DFT results

Formula; Symmetry; Case; Method; Remark; Volume [Å³ per atom]; experiment
tetragonal MnNi6Cu; #123; -; r2SCAN+rVV10; -; 10.8; -
monoclinic Ti2V2Si2C; #8; -; r2SCAN meta-GGA; -; 13.3; -
monoclinic AsFCl2; #8; P = 4 GPa; PET-MAD-S 1.6+D3(BJ) (machine-learned potential); doubtful: it relaxed to a cell whose proportions differ from the given one's by over 8%; 20.7; -
WZ indium phosphide; -; -; OFR2; -; 25.4; InP (F-43m): volume 25.03 Å³/atom (diffraction)
hexagonal CrPdP; #189; parallel spins; DFT-LDA; -; 13.2; -
Li3VO4; P2/c; -2% uniaxial strain along [010]; r2SCAN meta-GGA; -; 8.2; unstrained Li3VO4 (Pmn21): volume 10.65 Å³/atom (diffraction)
trigonal Zn7HgSe7Te; #156; -; r2SCAN meta-GGA; -; 24.3; -
monoclinic C7H8N4S; #4; (001) in-plane biaxial strain of -3%; HSE06+D3; -; 9.8; unstrained C7H8N4S (P21): volume 10.49 Å³/atom (296 K, diffraction)
orthorhombic HfWTi2Si4; #25; -; DFT (PBEsol); -; 15.2; -
TiPdGe; P-62m; +2.4% uniaxial strain along [0001]; vdW-DF3-opt2; -; 15.6; unstrained TiPdGe (P-62m): volume 15.52 Å³/atom (293 K, diffraction)
monoclinic ZnCuAg3; #8; -; r2SCAN meta-GGA; -; 15.5; -
cubic Ti3Ag; #221; -; r2SCAN+rVV10; -; 16.8; Ti3Ag (P4/mmm): volume 17.31 Å³/atom (diffraction)
rhombohedral Mn3Cr5Fe3Si5; #160; (0001) in-plane biaxial strain of +1.5%; r2SCAN meta-GGA; doubtful; 12.3; -
tetragonal U2NBiSe2; #115; -; DFT (PBEsol); -; 20.7; -
tetragonal CdSnSTe; #123; P = 2 GPa; DFT (PBEsol); -; 24.8; -
Y4BSeS2; P2/m; -; PET-MAD-S 1.6 (machine-learned potential); -; 21.9; -